{"compound": "Cs6OBr4", "space_group": "R-3c, rhombohedral", "method": "PBE", "volumetric mass density [g/cm3]": 3.748, "mean nearest-neighbour distance [Å]": 3.206, "cell parameter a [Å]": 14.04, "c lattice constant [Å]": 17.65, "average distance from the Br site to its first coordination shell [Å]": 3.808}
{"compound": "NbReSn2S8", "space_group": "Pmm2, orthorhombic", "method": "PBE+D3(BJ)", "volumetric mass density [g/cm3]": 5.278, "mean nearest-neighbour distance [Å]": 2.461, "cell parameter a [Å]": 3.377, "b lattice parameter [Å]": 11.63, "c lattice constant [Å]": 6.193, "average nearest-neighbor distance at the 6-coordinate Re site [Å]": 2.398}
{"compound": "LaScH6", "space_group": "R-3m, rhombohedral", "method": "PBE", "volumetric mass density [g/cm3]": 4.456, "mean nearest-neighbour distance [Å]": 2.128, "cell parameter a [Å]": 3.670, "c lattice constant [Å]": 18.21, "average nearest-neighbor distance at the 8-coordinate Sc site [Å]": 2.150}
{"compound": "GeC2O6", "space_group": "C222, orthorhombic", "method": "PBE", "volumetric mass density [g/cm3]": 3.310, "mean nearest-neighbour distance [Å]": 1.430, "cell parameter a [Å]": 4.486, "b lattice parameter [Å]": 8.318, "c lattice constant [Å]": 5.180, "average nearest-neighbor distance at the 4-coordinate C site [Å]": 1.401}
{"compound": "S2MoO9", "space_group": "P-3m1, trigonal", "method": "PBEsol", "volumetric mass density [g/cm3]": 4.071, "mean nearest-neighbour distance [Å]": 1.655, "cell parameter a [Å]": 4.897, "c lattice constant [Å]": 5.972, "average nearest-neighbor distance at the 6-coordinate S site [Å]": 1.658}
{"compound": "LuSbO4", "space_group": "P2_12_12, orthorhombic", "method": "PBE", "volumetric mass density [g/cm3]": 7.738, "mean nearest-neighbour distance [Å]": 2.030, "cell parameter a [Å]": 4.926, "b lattice parameter [Å]": 5.310, "c lattice constant [Å]": 5.920, "average nearest-neighbor distance at the 7-coordinate Sb site [Å]": 2.233}
{"compound": "LiLaCdAs2", "space_group": "Pmmm, orthorhombic", "method": "PBEsol", "volumetric mass density [g/cm3]": 6.411, "mean nearest-neighbour distance [Å]": 2.792, "cell parameter a [Å]": 4.059, "b lattice parameter [Å]": 4.133, "c lattice constant [Å]": 6.301, "average distance from the As site to its first coordination shell [Å]": 2.641}
{"compound": "Hf2Ag", "space_group": "I4/mmm, tetragonal", "method": "PBEsol", "volumetric mass density [g/cm3]": 12.97, "mean nearest-neighbour distance [Å]": 2.969, "cell parameter a [Å]": 3.174, "c lattice constant [Å]": 11.81, "average nearest-neighbor distance at the 12-coordinate Ag site [Å]": 3.037}
{"compound": "rock-salt SrS", "method": "PBE", "volumetric mass density [g/cm3]": 3.567, "mean nearest-neighbour distance [Å]": 3.032, "cell parameter a [Å]": 6.063, "average nearest-neighbor distance at the 6-coordinate S site [Å]": 3.032, "lab value": "density 3.643 g/cm³, a = 6.02 Å (298 K)"}
{"compound": "GaAlSb2", "space_group": "P3m1", "method": "PBEsol", "volumetric mass density [g/cm3]": 4.878, "mean nearest-neighbour distance [Å]": 2.656, "cell parameter a [Å]": 4.329, "c lattice constant [Å]": 7.135, "average nearest-neighbor distance at the 4-coordinate Sb site [Å]": 2.659}
{"compound": "GeZrO3", "space_group": "Amm2, orthorhombic", "method": "LDA", "volumetric mass density [g/cm3]": 5.160, "mean nearest-neighbour distance [Å]": 1.935, "cell parameter a [Å]": 3.948, "b lattice parameter [Å]": 5.756, "c lattice constant [Å]": 5.999, "average distance from the Ge site to its first coordination shell [Å]": 1.875}
{"compound": "TiHfS3Se", "space_group": "P3m1, trigonal", "method": "PBE+D3(BJ)", "volumetric mass density [g/cm3]": 5.321, "mean nearest-neighbour distance [Å]": 2.495, "cell parameter a [Å]": 3.520, "c lattice constant [Å]": 11.68, "average nearest-neighbor distance at the 6-coordinate Hf site [Å]": 2.520}
{"compound": "CaAu2Si2", "space_group": "I4/mmm, tetragonal", "method": "PBEsol", "volumetric mass density [g/cm3]": 8.790, "mean nearest-neighbour distance [Å]": 2.591, "cell parameter a [Å]": 4.308, "c lattice constant [Å]": 9.979, "average nearest-neighbor distance at the 4-coordinate Au site [Å]": 2.536, "lab value": "a = 4.32, c = 10.02 Å (ThCr2Si2 type, single crystal, X-ray diffraction)"}
{"compound": "InS", "space_group": "R3m", "method": "PBE+D3(BJ)", "volumetric mass density [g/cm3]": 4.659, "mean nearest-neighbour distance [Å]": 2.533, "cell parameter a [Å]": 3.879, "c lattice constant [Å]": 24.11, "average nearest-neighbor distance at the 3-coordinate S site [Å]": 2.533, "lab value": "InS (orthorhombic, Pnnm): density 5.2 g/cm³ (298 K)"}
{"compound": "Pb2SnZrO6", "space_group": "Fm-3m, cubic", "method": "r2SCAN", "volumetric mass density [g/cm3]": 8.579, "mean nearest-neighbour distance [Å]": 2.218, "cell parameter a [Å]": 8.231, "average nearest-neighbor distance at the 6-coordinate Sn site [Å]": 2.041}
{"compound": "Al3Sn", "space_group": "I4/mmm, tetragonal", "method": "PBEsol", "volumetric mass density [g/cm3]": 4.364, "mean nearest-neighbour distance [Å]": 2.982, "cell parameter a [Å]": 4.217, "c lattice constant [Å]": 8.546, "average nearest-neighbor distance at the 12-coordinate Sn site [Å]": 2.995}
{"compound": "YScGaN3", "space_group": "Imm2", "method": "r2SCAN", "volumetric mass density [g/cm3]": 5.667, "mean nearest-neighbour distance [Å]": 2.202, "cell parameter a [Å]": 3.209, "b lattice parameter [Å]": 4.693, "c lattice constant [Å]": 9.556, "average nearest-neighbor distance at the 6-coordinate Ga site [Å]": 2.249}
{"compound": "Ti3Cu2Ag", "space_group": "Pmmn, orthorhombic", "method": "LDA", "volumetric mass density [g/cm3]": 7.369, "mean nearest-neighbour distance [Å]": 2.567, "cell parameter a [Å]": 3.095, "b lattice parameter [Å]": 9.283, "c lattice constant [Å]": 5.937, "average nearest-neighbor distance at the 13-coordinate Ag site [Å]": 2.784}
{"compound": "Cu6GaGe", "space_group": "Pmm2", "method": "PBEsol", "volumetric mass density [g/cm3]": 8.955, "mean nearest-neighbour distance [Å]": 2.561, "cell parameter a [Å]": 4.169, "b lattice parameter [Å]": 5.181, "c lattice constant [Å]": 4.495, "average nearest-neighbor distance at the 12-coordinate Ge site [Å]": 2.581}
{"compound": "La2Zr2O7", "space_group": "Fd-3m", "method": "r2SCAN", "volumetric mass density [g/cm3]": 6.015, "mean nearest-neighbour distance [Å]": 2.170, "cell parameter a [Å]": 10.81, "average nearest-neighbor distance at the 6-coordinate Zr site [Å]": 2.106, "lab value": "density 5940 kg/m³, a = 10.793 Å (298 K)"}
{"compound": "marcasite-type RuP2", "method": "r2SCAN", "volumetric mass density [g/cm3]": 6.200, "mean nearest-neighbour distance [Å]": 2.272, "cell parameter a [Å]": 5.110, "b lattice parameter [Å]": 5.899, "c lattice constant [Å]": 2.897, "average nearest-neighbor distance at the 6-coordinate P site [Å]": 2.521, "lab value": "density 6.256 g/cm³ (loellingite, 298 K), a = 5.117, b = 5.891, c = 2.871 Å (diffraction, on the paper's own axes)"}
{"compound": "CuSe", "space_group": "P6_3mc, hexagonal", "method": "PBEsol", "volumetric mass density [g/cm3]": 6.021, "mean nearest-neighbour distance [Å]": 2.333, "cell parameter a [Å]": 3.718, "c lattice constant [Å]": 6.566, "shortest interatomic distance involving Cu [Å]": 2.333, "lab value": "CuSe (P63/mmc): density 6 g/cm³"}
{"compound": "Fe2ZrSi2", "space_group": "I4/mmm, tetragonal", "method": "PBEsol", "volumetric mass density [g/cm3]": 6.410, "mean nearest-neighbour distance [Å]": 2.359, "cell parameter a [Å]": 3.807, "c lattice constant [Å]": 9.261, "average nearest-neighbor distance at the 4-coordinate Fe site [Å]": 2.213}
{"compound": "AsSbSe2Te", "space_group": "R3m, rhombohedral", "method": "PBE+D3(BJ)", "volumetric mass density [g/cm3]": 6.229, "mean nearest-neighbour distance [Å]": 2.780, "cell parameter a [Å]": 3.984, "c lattice constant [Å]": 28.06, "average nearest-neighbor distance at the 6-coordinate As site [Å]": 2.811}
{"compound": "MoNb2N3", "space_group": "P-3m1, trigonal", "method": "r2SCAN", "volumetric mass density [g/cm3]": 8.503, "mean nearest-neighbour distance [Å]": 2.184, "cell parameter a [Å]": 3.113, "c lattice constant [Å]": 7.537, "average nearest-neighbor distance at the 6-coordinate Mo site [Å]": 2.198}
{"compound": "HfPtSi4", "space_group": "Amm2, orthorhombic", "method": "PBEsol", "volumetric mass density [g/cm3]": 8.911, "mean nearest-neighbour distance [Å]": 2.585, "cell parameter a [Å]": 4.315, "b lattice parameter [Å]": 3.508, "c lattice constant [Å]": 11.96, "average nearest-neighbor distance at the 10-coordinate Hf site [Å]": 2.776}
{"compound": "CoSi", "space_group": "Fm-3m, cubic", "method": "PBEsol", "volumetric mass density [g/cm3]": 5.850, "mean nearest-neighbour distance [Å]": 2.311, "cell parameter a [Å]": 4.623, "shortest interatomic distance involving Co [Å]": 2.311, "lab value": "CoSi (B20, P213): density 6.5 g/cm³"}
{"compound": "WSnO4", "space_group": "P4/mmm", "method": "PBE", "volumetric mass density [g/cm3]": 9.369, "mean nearest-neighbour distance [Å]": 2.158, "cell parameter a [Å]": 3.561, "c lattice constant [Å]": 5.124, "average nearest-neighbor distance at the 4-coordinate W site [Å]": 2.140}
{"compound": "CsRbPb2I6", "space_group": "P4/mmm", "method": "PBEsol", "volumetric mass density [g/cm3]": 4.765, "mean nearest-neighbour distance [Å]": 3.375, "cell parameter a [Å]": 6.227, "c lattice constant [Å]": 12.53, "average nearest-neighbor distance at the 2-coordinate I site [Å]": 3.120}
{"compound": "AuInAsBr", "space_group": "P3m1, trigonal", "method": "PBE+D3(BJ)", "volumetric mass density [g/cm3]": 6.418, "mean nearest-neighbour distance [Å]": 2.645, "cell parameter a [Å]": 4.345, "c lattice constant [Å]": 7.382, "average nearest-neighbor distance at the 3-coordinate Br site [Å]": 2.913}
{"compound": "half-Heusler YNiBi", "system": "-1.5% biaxial strain in the (001) plane", "method": "PBEsol", "volumetric mass density [g/cm3]": 9.288, "mean nearest-neighbour distance [Å]": 2.746, "shortest Y–X distance (X in the first shell) [Å]": 2.746, "maximum first-shell bond length around yttrium [Å]": 2.746, "perpendicular strain ε_⊥ along the (001) normal [%]": 0.739}
{"compound": "double perovskite Cs2AgAsCl6", "system": "+2.4% uniaxial strain along [001]", "method": "PBE", "volumetric mass density [g/cm3]": 3.696, "mean nearest-neighbour distance [Å]": 2.787, "shortest Cs–X distance (X in the first shell) [Å]": 3.710, "maximum first-shell bond length around cesium [Å]": 3.767, "average transverse strain [%]": -0.758}